DFT results

tetragonal SrCu2O2 (I4_1/amd, #141) (-2% strain applied along the [001] axis) was studied in r2SCAN, where its cell parameter a equals 5.517 Å, its lattice parameter c equals 9.646 Å, its theoretical density equals 5.582 g/cc, its average nearest-neighbor distance equals 1.948 Å, its distance from copper to the closest atom in its first coordination shell equals 1.832 Å and its maximum first-shell bond length around copper equals 1.832 Å. In experiments on unstrained SrCu2O2 (I41/amd), a = 5.48, c = 9.82 Å and the density is 5.51 g/cm³ (single crystal, direct density measurement). Within r2SCAN, orthorhombic CsMgAuSe2 (Cmme, #67) is found to have a maximum phonon frequency at Γ (simulation cell) of 332.2 cm⁻¹.